Computed values

AlGa₄InP₆ in Cm, (100) plane strained biaxially by +1% by HSE06@PBE => calculated band gap 2.1 eV
TaTiGeSi₃ in C2, 3 GPa by GGA-PBEsol => density of states within about 0.2 eV of the Fermi level 0.253 states/eV per atom
CoPd₂F₆ in P4₂/mnm by PBE+U => lattice constant a 4.950 Å, lattice constant c 10.07 Å
Li₄NCl in R-3m by GW (G0W0 from PBE) => calculated smallest direct gap 3.292 eV
Cu₂CdMgO₄ in Pm, shear strain of +1.2% between the [010] and [100] directions by r²SCAN => density of states within about 0.2 eV of the Fermi level 0.316 states/eV per atom, spin polarisation near the Fermi level -99.81 %, largest spin moment on one atom 0.683 μB
NbTaCN in Pm, (001) plane strained biaxially by +2% by GGA-PBE => density of states within about 0.2 eV of the Fermi level 0.560 states/eV per atom
Al₃Pd₃Sc₂ in P-4m2, (001) plane strained biaxially by +2.25% by GGA-PBE => calculated band gap 0.0 eV
ordered ZnSe₀.₅Te₀.₅ in R3m by Stillinger-Weber (force field) (remark: without LO-TO splitting) => highest zone-center phonon frequency 314 cm⁻¹
ZrSrC₄ in C2/m by GGA-PBE => formation energy 0.0 eV per atom
ordered AlP₀.₇₅As₀.₂₅ in I-42m by DFT-LDA => calculated smallest direct gap 1.405 eV
ordered Cd₀.₅Hg₀.₅Se in P3m1, lattice fixed to that of CdHgS₂ by B3PW91 => calculated smallest direct gap 1.069 eV
rock-salt TiN, (110) plane strained biaxially by +1% by MEAM (force field) => volume 10 Å³ per atom [lab value: unstrained TiN (Fm-3m): volume 9.49 Å³/atom (diffraction)]
ordered CdS₀.₂Te₀.₈ in R3m, uniaxial [11-20] strain of -0.8% by GGA-PBEsol => lattice constant a 4.502 Å, lattice constant c 55.23 Å, density 5.708 g/cm³, mean distance to the nearest neighbour 2.720 Å, shortest distance from Te to its first shell of neighbours 2.782 Å, longest distance from Te to its first shell of neighbours 2.814 Å
LiBr, two-dimensional structure, ε_biax = +3.2% in plane by GGA-PBEsol => energy relative to the unstrained cell 7.223 meV/atom, mean in-plane stress, positive in tension 0.870 N/m
HfO₂ in I4₁/amd, lattice fixed to that of TiO₂ by GW (G0W0 from PBE) => calculated smallest direct gap 6.641 eV [lab value: unstrained HfO2 (phase not stated): smallest direct gap 5.9 eV]
rock-salt LiCl, under biaxial strain of +2% in the (001) plane, other dimensions fixed by GGA-PBEsol => mean distance to the nearest neighbour 2.532 Å, shortest distance from Cl to its first shell of neighbours 2.532 Å, longest distance from Cl to its first shell of neighbours 2.583 Å
Bi₂Sn₂Ni₃ in Cm, (010) plane strained biaxially by -3% by GGA-PBEsol (remark: doubtful: the k-mesh, or the interpolation on it, may be too coarse) => density of states within about 0.2 eV of the Fermi level 0.425 states/eV per atom
W₅Ge₃ in I4/mcm by PET-OMAD-S (machine-learned potential) => volume 15 Å³ per atom
GeHfO₄ in Cmmm by GGA-PBE => mean electron effective mass 0.32 electron masses
CdZn2S3 in R3, -2% biaxial strain in the (0001) plane by GGA-PBE => strain normal to the (0001) plane 1.371 %
Al₃Ag₂Co₂ in Cm, uniaxial [001] strain of -2% by PET-OMat-S (machine-learned potential) => energy relative to the unstrained cell 1.671 meV/atom, uniaxial stress, positive in tension -1.921 GPa
TiSeTe, sheet, on the lattice of HfSeTe by PW91 (remark: doubtful) => work function 4.9 eV
SnAuCe in P6₃mc by RPBE => net magnetic moment 0.3 μB per atom
zinc-blende ZnS, shear strain of +1.2% between the [001] and [110] directions by GW (G0W0 from PBE) => calculated band gap 3.3 eV [lab value: unstrained ZnS (β, F-43m): band gap 3.54 eV (300 K)]
Al₃PAs₂ in P3m1 by GGA-PBEsol => volume 22 Å³ per atom
BiAuS₂ in P3m1, 6 GPa by GGA-PBEsol => lattice constant a 4.054 Å, density 8.431 g/cm³, mean distance to the nearest neighbour 2.546 Å
HfTi3Si4 in Pmmn by optB88-vdW => density of states within about 0.4 eV of the Fermi level 0.560 states/eV per atom
ordered WS₁.₅Se₀.₅ in P3m1, lattice fixed to that of Ge₂S₃Se by rSCAN => density of states within about 0.4 eV of the Fermi level 0.449 states/eV per atom
ZnMg₅Te₆ in P31m, lattice fixed to that of ZnCd₅Te₆ by r²SCAN => mean electron effective mass 0.19 electron masses
InGaAl2O6 in Cm by DFT-LDA => mean electron effective mass 0.32 electron masses
ordered Mo₀.₇₅W₀.₂₅Se₂ in Pmm2, (010) plane strained biaxially by -1.5% by PBE0 => calculated band gap 2.0 eV
MgTi2O5 in Pmmn by GGA-PBE => density 3.317 g/cm³, mean distance to the nearest neighbour 1.867 Å, lattice constant a 3.369 Å, lattice constant b 12.15 Å, lattice constant c 4.891 Å, shortest distance from Ti to another atom 1.734 Å [lab value: MgTi2O5 (Cmcm): density 3.58 g/cm³]